Calculated properties

[DFT (r2SCAN)] monoclinic CaGa4 (space group C2/m): room-temperature resistivity = 37.0 μΩ cm
[DFT (r2SCAN)] trigonal Hf2S (space group P-3m1): superconducting critical temperature Tc at μ* = 0.10 = 0.00 K, superconducting critical temperature Tc at μ* = 0.16 = 0.00 K
[r2SCAN with spin–orbit coupling] Al7S10 (space group R32), electrons: S (600 K, doping 1e+18 cm⁻³) = -641 μV K⁻¹, S (600 K, doping 1e+19 cm⁻³) = -443 μV K⁻¹, S (600 K, doping 1e+20 cm⁻³) = -247 μV K⁻¹, S (600 K, doping 1e+21 cm⁻³) = -64 μV K⁻¹
[HSE06 with spin–orbit coupling] triclinic Ag9GaS6 (space group P1): 600 K thermoelectric power (TEP) without doping = -593 μV K⁻¹, 900 K thermoelectric power (TEP) without doping = -416 μV K⁻¹
[hybrid DFT (HSE06)] BiTaO4 (space group P-1): optical dielectric constant = 5.20, index of refraction (n) = 2.28, birefringence = 0.104, electronic zero-frequency reflectivity R(0) = 0.152, electronic dipole polarizability = 11.4 Å³ per formula unit
[r2SCAN+U+rVV10] monoclinic MoF5 (space group C2/m) (remark: without LO-TO splitting): highest Γ-point phonon frequency = 757 cm⁻¹; vs measured: highest zone-centre phonon 762 cm⁻¹ (powder, 298 K, infrared spectroscopy)
[HSE06 with spin–orbit coupling] rhombohedral Li3VO4·6H2O (space group R3), holes in the valence band (remark: The holes are so heavy that they may hop rather than move in bands, which the calculation assumes): maximum power factor divided by relaxation time at 300 K = 5.3 ×10¹⁰ W/(m K² s), maximum power factor divided by relaxation time at 600 K = 4.6 ×10¹⁰ W/(m K² s), maximum power factor divided by relaxation time at 900 K = 3.6 ×10¹⁰ W/(m K² s)
[DFT (r2SCAN)] tetragonal CuAl2O4 (space group I41/amd), calculated at 600 K: lattice thermal conductivity κL of an individual 100 nm crystallite along the a axis = 3.2 W/(m K), lattice thermal conductivity along the b axis within a single 100 nm grain = 3.2 W/(m K), lattice thermal conductivity along the c axis within a single 100 nm grain = 3.1 W/(m K)
[DFT (r2SCAN)] trigonal SrRhRuO6 (space group P312), calculated at 600 K: cubic anharmonic force as a percentage of the harmonic force at classical thermal displacements = 24, percentage contribution of four-phonon processes to the scattering of heat-carrying phonons = 12, coherences' conductivity κC as a percentage of total lattice thermal conductivity = 15
[DFT (r2SCAN)] monoclinic Ca3Ga2N4 (space group C2/c), calculated at 600 K: cubic anharmonic force as a percentage of the harmonic force at classical thermal displacements = 22, percentage contribution of four-phonon processes to the scattering of heat-carrying phonons = 18, coherences' conductivity κC as a percentage of total lattice thermal conductivity = 29
[r2SCAN+rVV10] rhombohedral AgInSe2 (space group R3m): volume = 27.8 Å^3/atom; vs measured: AgInSe2 (I-42d): volume 27.27 Å³/atom (diffraction)
[DFT (r2SCAN)] Ba3SrTa2O9 (space group P-3m1) (remark: has imaginary modes): optical dielectric constant = 4.10, index of refraction (n) = 2.03, birefringence = 0.056, electronic zero-frequency reflectivity R(0) = 0.115, electronic dipole polarizability = 28.3 Å³ per formula unit, ωLO,max = 843 cm⁻¹
[r2SCAN+rVV10] ThNI (space group P4/nmm), at 300 K: lattice heat conductivity = 8.8 W/(m K), lattice thermal conductivity κ_pure of isotopically pure material = 8.8 W/(m K), lattice thermal conductivity of a polycrystal with 100 nm grains = 6.1 W/(m K), thermal diffusivity α (lattice only) = 6.3 mm²/s, isochoric heat capacity per unit volume = 1.39 MJ/(m³ K), heat-capacity-weighted anharmonic linewidth-to-frequency ratio in percent = 0.80
[DFT (r2SCAN)] orthorhombic Sr4GaSi3 (space group Pmm2): room-temperature resistivity = 44.0 μΩ cm
[DFT (r2SCAN)] hexagonal Ti4SiN3 (space group P63/mmc), calculated at 300 K (remark: metallic, and in good metals electrons carry most of the heat; the lattice part leaves out scattering by electrons, so may be too high): Wiedemann–Franz electronic thermal conductivity at 300 K = 20 W/(m K), κL along a = 16 W/(m K), b-axis lattice thermal conductivity = 16 W/(m K), κL,c = 13 W/(m K)
[DFT (r2SCAN)] AlH3 (space group R-3c): static dielectric constant = 10.1
[DFT (r2SCAN)] monoclinic KCuGaF6 (space group P21/c): r.m.s. amplitude of vibration of gallium parallel to the a axis at 298 K = 0.081 Å, Ga rms displacement from equilibrium along b, ⟨u_b²⟩^(1/2), at 298 K = 0.088 Å, r.m.s. amplitude of thermal vibration of Ga along the c-axis at T = 298 K = 0.092 Å, r.m.s. amplitude of vibration of fluorine parallel to the a axis at 298 K = 0.125 Å, F rms displacement from equilibrium along b, ⟨u_b²⟩^(1/2), at 298 K = 0.127 Å, r.m.s. amplitude of thermal vibration of F along the c-axis at T = 298 K = 0.121 Å
[r2SCAN and HSE06] tetragonal EuCuSeF (space group P4/nmm): static dielectric constant = 13.0
[r2SCAN+U and HSE06] tetragonal SnMoO4 (space group I41md) (remark: signs depend on the cell's orientation): piezo coefficient d15 = -5.8 pC/N, piezo coefficient d31 = -0.4 pC/N, piezo coefficient d33 = 0.5 pC/N
[r2SCAN+U] olivine-type NiPO4, calculated at 300 K: κL along a = 6.5 W/(m K), b-axis lattice thermal conductivity = 7.7 W/(m K), κL,c = 7.7 W/(m K)
[r2SCAN with spin–orbit coupling] monoclinic C6H8AgN3O2 (space group P21), holes in the valence band: S (600 K, doping 1e+18 cm⁻³) = 755 μV K⁻¹, S (600 K, doping 1e+19 cm⁻³) = 556 μV K⁻¹, S (600 K, doping 1e+20 cm⁻³) = 358 μV K⁻¹, S (600 K, doping 1e+21 cm⁻³) = 157 μV K⁻¹
[DFT (r2SCAN)] EuMoO4 (space group I41/a): mean vibrational frequency = 333 cm⁻¹, θD (from mean phonon frequency) = 639 K, widest gap in the phonon density of states = 279 cm⁻¹, zero-point energy correction = 61.9 meV per atom, specific heat at constant volume at 298 K = 0.376 J/(g K)
[r2SCAN with spin–orbit coupling] rhombohedral SrMg(SO4)2 (space group R-3), n-type carriers: S (300 K, doping 1e+18 cm⁻³) = -402 μV K⁻¹, S (300 K, doping 1e+19 cm⁻³) = -211 μV K⁻¹, S (300 K, doping 1e+20 cm⁻³) = -66 μV K⁻¹
[r2SCAN+U+rVV10 and HSE06] monoclinic Mn(H2SO4)2(HSO4)2 (space group P21/c): ωLO,max = 3166 cm⁻¹